Simulation summary

## HgLi2SiSTe3 (Cm)
GGA-PBEsol results
average nearest-neighbor distance at the 4-coordinate Li site: 2.636 Å

## SbSeCl (C2)
HSE06+D3(BJ) results
calculated band gap: 0.74 eV

## SnSe3 (P4/nmm)
r²SCAN results
electronic density of states near the Fermi level (within about 0.2 eV): 0.286 states/eV per atom
Hill shear modulus: 17.26 GPa
Young's modulus (Voigt–Reuss–Hill average): 44.94 GPa
elastic constant C11: 126.2 GPa
elastic constant C12: 68.09 GPa
elastic constant C13: 12.43 GPa

## Sn4Cu4La3 (I-43m)
WC results
electronic density of states near the Fermi level (within about 0.4 eV): 0.624 states/eV per atom

## Lu3SiN (Cmcm)
MACE-MPA-0 (machine-learned potential) results
min. optical phonon freq. at Γ (imag. as negative): 68.25 cm^-1

## WMnCaO6 (P312)
HSE06 results
calculated band gap: 3.79 eV

## R-Nb2O5, +0.75% (100) biaxial strain
LDA results
orientationally averaged effective hole mass (harmonic average): 1.919 mₑ

## O (P41212), at a pressure of 6 GPa
SCAN+rVV10 results
maximum local spin moment: 0.838 Bohr magnetons

## C10H14O4Pt (P-1)
r2SCAN0 results
calculated band gap: 4.50 eV

## epsilon-Fe, +2% uniaxial strain parallel to [1-100]
HSE06 results
electronic density of states near the Fermi level (within about 0.2 eV): 0.827 states/eV per atom
⟨vF⟩: 5.113 10⁵ m/s
strain energy Es: 6.903 meV/atom
axial stress under uniaxial loading (tensile positive): 10.97 GPa

## MnMoF5 (C2/c)
r²SCAN results
formation enthalpy: -2.71 eV/atom

## VZrPbSrO6 (F-43m)
vdW-DF-C09 results
electronic density of states near the Fermi level (within about 0.2 eV): 0.327 states/eV per atom
spin polarization near EF: 92.09 %
maximum local spin moment: 0.881 Bohr magnetons

## Sr2Pt4AgSb3 (P-4m2)
r²SCAN results
lattice constant a: 4.659 Å
cell length c: 10.49 Å
density ρ: 10.42 g/cc
average nearest-neighbor distance: 2.804 Å
minimum first-shell distance around Pt: 2.577 Å
distance from Pt to its farthest first-shell neighbor: 2.690 Å

## Zr7HfC4P (R3m)
MS-PBEl results
calculated band gap: 0.00 eV

## ordered NiBr0.5Cl1.5 (P-1), P-1 ordered phase, 43% dissimilar pairs
r²SCAN results
remark: doubtful: it includes the strain energy of another functional's geometry
formation enthalpy: -0.64 eV/atom

## BaLi2SiO4 (I-42m), +1% (100) biaxial strain
PET-OMat-S (machine-learned potential) results
V/N: 12.9 Å³ per atom
experimental value: unstrained BaLi2SiO4 (P63cm): volume = 12.55 Å³/atom (298 K, diffraction)